Calculations on RhAl (P3m1) with PET-OMat-S (machine-learned potential) yield a volume per atom of 14.4 Å³ per atom.

With AM05, we obtain for CaF2 (Fm-3m) (-1% biaxial strain in the (111) plane) a calculated lowest direct band-gap energy E_dir of 7.649 eV. Experimentally, unstrained CaF2 (Fm-3m) has a smallest direct gap of 12.1 eV (far-UV reflectance).